rock-salt manganous sulfide / HSE06 hybrid DFT / atomic volume: 17.6 Å³ per atom [observed: volume 17.82 Å³/atom (diffraction)]
Ta2BSe2 [P63/mmc] / r2SCAN+D4 / ρλ figure of merit along the least favorable axis: 135.3 10⁻¹⁶ Ω m² / in-plane averaged ω$_{p}$: 3.73 eV
bismuthyl iodate (BiO(IO$_{3}$)) [P2$_{1}$] / r2SCAN meta-GGA / atomic volume: 16.8 Å³ per atom [observed: BiO(IO3) (Pca21): volume 14.96 Å³/atom (296 K, diffraction)]
lanthanum calcium borate (CaLa$_{2}$B$_{10}$O$_{19}$) [C2] / HSE06 hybrid DFT / theoretical band gap: 7.58 eV [observed: band gap 8.3 eV]
Cs2BrCl5 [R-3m] / DD-r2SCANH with spin-orbit coupling / theoretical band gap: 4.97 eV
NaSbSe$_{2}$ [R-3m] / evGW0 / theoretical band gap: 1.31 eV [observed: NaSbSe2 (Fm-3m): band gap 1.3 eV (298 K, approximate)]
post-perovskite calcium metastannate / HSE06 hybrid DFT / theoretical band gap: 4.33 eV [observed: CaSnO3 (perovskite, Pnma): optical gap 4.44 eV]
Ta$_{2}$TcMn [Fm-3m] / r2SCAN meta-GGA / atomic volume: 15.1 Å³ per atom
Ta$_{3}$GaB$_{4}$ [P-6m2] / PBEsol with the coupling to phonons / linear specific heat coefficient: 7.94 mJ/(mol K²)
Li$_{4}$Au$_{2}$InSn [I-42d] / r2SCAN meta-GGA / optical transmission window width above the lowest-energy plasmon: 0.00 eV / bandwidth of hyperbolic dispersion: 0.00 eV / C*: 61 / lightness L*: 90 / color coordinate a*: -12 / yellowness (b*): 59
SrAlSi [P-6m2] / r2SCAN, from the optical spectrum / Drude plasma frequency: 4.00 eV
BaBO$_{2}$(OH) [P2$_{1}$/c] / r2SCAN meta-GGA / theoretical band gap: 5.38 eV
Ti2TaO [R-3m] / r2SCAN meta-GGA / formation energy per atom: -1.43 eV/atom
CaZnI [P-3m1] / r2SCAN+rVV10 / theoretical band gap: 0.00 eV
K2PtCl6-type thallium hexachlorozirconate / r2SCAN meta-GGA / theoretical band gap: 3.87 eV
KH2F3 [Immm] / a symmetry test for piezoelectricity / absolute c-axis piezoelectric strain coefficient d$_{33}$: 0.0 pC/N / highest piezoelectric coupling k² for thickness-longitudinal vibration: 0.0 % / maximum longitudinal piezoelectric strain coefficient: 0.0 pC/N / maximum longitudinal piezoelectric stress coefficient: 0.00 C/m2 / highest e$_{31}$,f of a substrate-clamped film: 0.00 C/m2 / maximum longitudinal piezoelectric voltage coefficient: 0 mV m/N